| Formula | Symmetry | Case | Theory | Remark | Result | expt. |
|---|---|---|---|---|---|---|
| NiAs-type cobalt arsenide | - | - | PW91 | - | cell volume per atom 14 Å³/atom | CoAs (Cmcm): volume = 13.43 Å³/atom (diffraction) |
| Ta2NbW2C5 | R-3m | -1.5% biaxial strain in the (0001) plane | PBEsol | - | cell volume per atom 10 Å³/atom | - |
| GeSi11 | Cm, monoclinic | -1.6% biaxial strain parallel to (001) | LDA | doubtful: the gap is so narrow that the bands may be crossed or inverted | theoretical Eg 0.1 eV | - |
| ordered In0.5Ga0.5O | R3m, rhombohedral | - | LDA | - | near-Fermi-level density of states (DOS, window half-width ≈ 0.2 eV) 0.119 states/eV per atom | - |
| Au3Cu5Sb8 | P-3m1, trigonal | -2% biaxial strain parallel to (0001) | r²SCAN | - | cell volume per atom 20 Å³/atom | - |
| MoFePt2 | Pmmm, orthorhombic | - | WC | doubtful: it includes the strain energy of another functional's geometry | formation enthalpy -0.2 eV per atom | - |
| TiAl2 | Cmmm | +2.25% uniaxial strain along [001], other dimensions held | PBE | - | average nearest-neighbor distance 2.739 Å; distance from titanium to the closest atom in its first coordination shell 2.735 Å; largest Ti–ligand distance in the first coordination shell 3.008 Å | - |
| Li4HfCO6 | C2, monoclinic | - | PBEsol | - | me* 1.58 m_e | - |
| gray tin (tin) | - | - | r²SCAN | - | cell volume per atom 35 Å³/atom | volume = 34.19 Å³/atom (diffraction) |
| Al8C4S3O | R3m | +1% biaxial strain in the (0001) plane | PBEsol | - | cell volume per atom 15 Å³/atom | - |
| Co3PtSi4 | R3, rhombohedral | - | r²SCAN | doubtful: it includes the strain energy of another functional's geometry | formation enthalpy -0.4 eV per atom | - |
| InAlPBi | R3m, rhombohedral | - | PBEsol | - | near-Fermi-level density of states (DOS, window half-width ≈ 0.2 eV) 0.232 states/eV per atom; mean Fermi speed 4.215 10⁵ m/s | - |